Ba₄Fe₃SnO₁₂ (Im3̄) / r2SCAN meta-GGA / enthalpy of formation: -2.3 eV atom⁻¹
CrB2 (P-6m2) / GGA-PBE / calculated VBM–CBM gap: 0.0 eV; vs experiment: CrB2 (P6/mmm): band gap 0 eV (a metal, no gap)
Cs2AgAuBr6 (Fm-3m) / r2SCAN+rVV10 / average volume per atom: 31 A^3/atom
Ba₂TiOF₆ (Cc) / HSE06 hybrid DFT / calculated direct band gap: 6.01 eV / calculated density: 4.81 g/cm^3 / formation energy with respect to competing phases: 11 meV per atom
Ga₂ZrI₆ (P3̄1m) / rev-vdW-DF2 / magnetic moment per atom: 0.0 μ_B/atom
ilmenite-type LiNbO3 (R-3) / derived from the RPA on the volume (on PBEsol's orbitals) / RPA mass density: 4.43 g/cm^3; vs experiment: LiNbO3 (R3c): density 4.63 g/cm³ (single crystal)
AgBiP₂Se₆ (P3̄1c) / r2SCAN+rVV10 / magnetic moment per atom: 0.0 μ_B/atom
Tl₃InAs₂ (Ibam) / r2SCAN+rVV10 / calculated density: 8.40 g/cm^3 / cohesive energy per atom: 2.67 eV atom⁻¹ / density of states at the Fermi level: 0.22 per eV per atom
AcNi₂Al₅ (Immm) / r2SCAN meta-GGA / rigidity modulus: 67 GPa / tensile modulus: 163 GPa
NaTl₃W₂O₈ (P3̄m1) / r2SCAN meta-GGA / calculated density: 7.48 g/cm^3 / formation energy with respect to competing phases: 1 meV per atom / cohesive energy per atom: 5.19 eV atom⁻¹
Cu₄TiS₄ (I4̄2m) / r2SCAN meta-GGA / average volume per atom: 17 A^3/atom
CaUO4 (R-3m) / r2SCAN+rVV10 / average volume per atom: 13 A^3/atom
MgBe₃SiC₃ (P2₁/m) / HSE06 hybrid DFT / calculated direct band gap: 2.77 eV
BaNb₂O₆ (Pmma) / HSE06 hybrid DFT / calculated direct band gap: 3.89 eV; vs experiment: BaNb2O6 (C2221): band gap 3.77 eV (powder, diffuse reflectance)
double perovskite Sr₂LuSbO₆ (P2₁/c) / r2SCAN meta-GGA / calculated direct band gap: 4.63 eV
SrMnTeO6 (P312) / r2SCAN meta-GGA / calculated density: 5.02 g/cm^3 / formation energy with respect to competing phases: -69 meV per atom / cohesive energy per atom: 4.75 eV atom⁻¹